When tetragonal Mo2N is calculated with revTPSS, the net magnetization is 0.00 μB per atom.
Experiment gives AgTe (Pnma) a volume of 25.74 Å³/atom (diffraction). When empressite (AgTe) is calculated with PBEsol, the volume is 25.0 Å³ per atom.
In the lab, MnP4 (monoclinic 8-layer (8L), C2/c) shows a band gap of 0.28 eV (single crystal, thermal gap, twice the resistivity activation energy, resistivity vs temperature). We ran vdW-DF3-opt2 on 2-MnP4 in P-1 and found that its calculated band gap is 0.45 eV.
When B2 TmCd is calculated with r2SCAN+D3, the isotropic shear modulus is 34.2 GPa, the polycrystalline elastic modulus E is 88.1 GPa, the polycrystalline Poisson's ratio ν is 0.289, the elastic stiffness constant C11 is 92.3 GPa, the elastic stiffness constant C12 is 58.4 GPa and the elastic stiffness constant C13 is 58.4 GPa.
We ran vdW-DF2 on cubic IrSn2 in Fm-3m, #225 and found that its E_f is -0.14 eV/atom.
In experiments on Zn2SiO4 (R-3), the volume is 12.52 Å³/atom (diffraction). When rhombohedral Zn2SiO4 in R-3, #148 is calculated with BLYP, the volume is 13.2 Å³ per atom.
We ran revPBE+D3 on NdScO3 in Pnma and found that its elastic stiffness constant C33 is 274 GPa, its elastic stiffness constant C44 is 85.1 GPa and its elastic stiffness constant C66 is 101 GPa.
When tetragonal La4InSbS9 in P41212, #92 is calculated with BLYP, the E_f is -1.67 eV/atom.
In the lab, OsO2 (P42/mnm) shows a volume of 10.75 Å³/atom (diffraction). When rutile OsO2 is calculated with r2SCAN, the volume is 10.7 Å³ per atom.
We ran PBE+D3 on 6H-perovskite Ba3MgSb2O9 and found that its E_f is -2.37 eV/atom.
Experiment gives YCu (Pm-3m) a = 3.476 Å (CsCl type, 298 K). We ran vdW-DF2 on YCu in Pm-3m and found that its lattice constant a is 3.552 angstrom.
We ran BLYP on monoclinic KEuGeS4 in P21, #4 and found that its spin magnetic moment of Eu is 6.41 μB.